TlCl (Pm-3m) by BLYP (remark: negative for an imaginary frequency, so the structure is unstable in this method; without LO-TO splitting) → highest optical phonon frequency at Γ -38 cm⁻¹ [measured: zone-centre TO phonon 63.7 cm⁻¹ (single crystal, 298 K)]
pyrochlore neodymium zirconium oxide by rVV10 (remark: without LO-TO splitting) → highest optical phonon frequency at Γ 724 cm⁻¹
zinc-blende GaP (F-43m) by DFT-PBE (remark: without LO-TO splitting) → highest optical phonon frequency at Γ 345 cm⁻¹ [measured: highest zone-centre phonon 367 cm⁻¹ (zinc blende, Raman spectroscopy)]
KEuGeS4 (P21) by DFT-PBEsol (remark: without LO-TO splitting) → highest optical phonon frequency at Γ 401 cm⁻¹
Cu₃BiS₃ (#19) by HSE06+D3 (remark: without LO-TO splitting) → highest optical phonon frequency at Γ 367 cm⁻¹ [measured: Cu3BiS3 (P212121): highest zone-centre phonon 331 cm⁻¹ (film, Raman)]
tetragonal Na3SbS4 (P-421c) by PBE0 (remark: without LO-TO splitting) → highest optical phonon frequency at Γ 403 cm⁻¹
zincblende zinc monoselenide by HSEsol (remark: without LO-TO splitting) → highest optical phonon frequency at Γ 212 cm⁻¹ [measured: highest zone-centre phonon 205 cm⁻¹ (zinc blende, powder, 300 K, Raman scattering)]
rocksalt lanthanum monosulphide (#225) by B3LYP (remark: without LO-TO splitting) → highest optical phonon frequency at Γ 246 cm⁻¹